* trigonal ordered In0.5Ga0.5P in P3m1, no. 156: PW91 atomic volume 23.7 Å^3/atom
* hexagonal Al3Ta3N8 in P-6, no. 174: SevenNet-l3i5 (machine-learned potential) atomic volume 14.2 Å^3/atom
* rocksalt AgF in Fm-3m, no. 225: LDA atomic volume 13.7 Å^3/atom [lab value: volume 14.89 Å³/atom (diffraction)]
* VHfCN in R3m, +1% uniaxial strain along [1-100]: PBEsol atomic volume 10.3 Å^3/atom